According to PBEsol+D3(BJ), C2H6P10S2 in P-1, No. 2 has a V/N of 13.5 A^3/atom.

At the PET-OMat-S (machine-learned potential) level, α-NaHg (pressure: 1 GPa) shows a V/N of 25.1 A^3/atom. As measured, NaHg (Cmcm) at ambient pressure has a volume of 25.26 Å³/atom (diffraction).

At the PET-OMAD-S (machine-learned potential) level, Ga5 La1 Sc4 in P4/mmm, No. 123 shows a V/N of 19.4 A^3/atom.

At the SG4 level, Te1 Zn1 in P6422, No. 181 (-2% biaxial strain parallel to (10-10)) shows a V/N of 24.4 A^3/atom. In experiments on unstrained Te1 Zn1 (F-43m), the volume is 28.22 Å³/atom (diffraction).

According to SevenNet-0 (machine-learned potential), Lu3 O1 in P63/mcm, No. 193 has a V/N of 23.1 A^3/atom.

According to PET-OMAD-S+D3(BJ) (machine-learned potential), Al1 O1 in Imm2, No. 44 has a V/N of 14.4 A^3/atom.

According to PET-MAD-S 1.6 (machine-learned potential), Bi4Ti3O12 in I4/mmm has a V/N of 12.5 A^3/atom. As measured, Bi4Ti3O12 (Fmmm) has a volume of 12.97 Å³/atom (diffraction).

At the DFT-PBEsol level, O5 Ta2 in Pmmn, No. 59 (-0.5% uniaxial deformation along [100]) shows a V/N of 13.8 A^3/atom. In the lab, unstrained O5 Ta2 (Pmmm) shows a volume of 12.73 Å³/atom (diffraction).

According to revTPSS, B4 P3 Sb1 in Amm2, No. 38 has a V/N of 13.1 A^3/atom.

At the DFT-PBEsol level, Pt1 Rh3 V2 in Cmmm, No. 65 shows a V/N of 13.5 A^3/atom.

At the DFT-PBEsol level, Mn3 Ni5 in Cmmm, No. 65 shows a V/N of 11.3 A^3/atom.

At the PET-OMat-S (machine-learned potential) level, Co8 Ge1 in I4/mmm, No. 139 shows a V/N of 11.1 A^3/atom.

At the DFT-r2SCAN level, Ba2PbTe3 in P-3m1 (-1% biaxial strain in the (0001) plane) shows a V/N of 40.5 A^3/atom.

At the DFT-HSE06 level, Cd1 Ga2 in I4/mmm, No. 139 (remark: doubtful: it relaxed to a cell whose proportions differ from the given one's by over 8%) shows a V/N of 20.1 A^3/atom.

According to PET-OMat-S (machine-learned potential), Hg1 Se2 Zn1 in P63mc, No. 186 has a V/N of 27.1 A^3/atom.

According to MACE-MPA-0 (machine-learned potential), Li1 Mn1 Sb1 in P4/nmm, No. 129 (remark: not the ground state) has a V/N of 21.8 A^3/atom.